When InGa2AuSb4 (#25) is calculated with PET-OMat-S (machine-learned potential), the average volume per atom is 32 Å3/atom.

We ran PBE on α-Ta2C (#164) (ε_biax = +2% in the (0001) plane) and found that its average volume per atom is 14 Å3/atom. As measured, unstrained Ta2C (P-3m1) has a volume of 13.77 Å³/atom (293 K, diffraction).

We ran PET-OMat-S+D3(BJ) (machine-learned potential) on In3P2As (#9) and found that its average volume per atom is 27 Å3/atom.

When BaSrFeBiO6 (#216) (ε_biax = +3.6% in the (001) plane) is calculated with PBEsol (remark: not the ground state), the average volume per atom is 14 Å3/atom.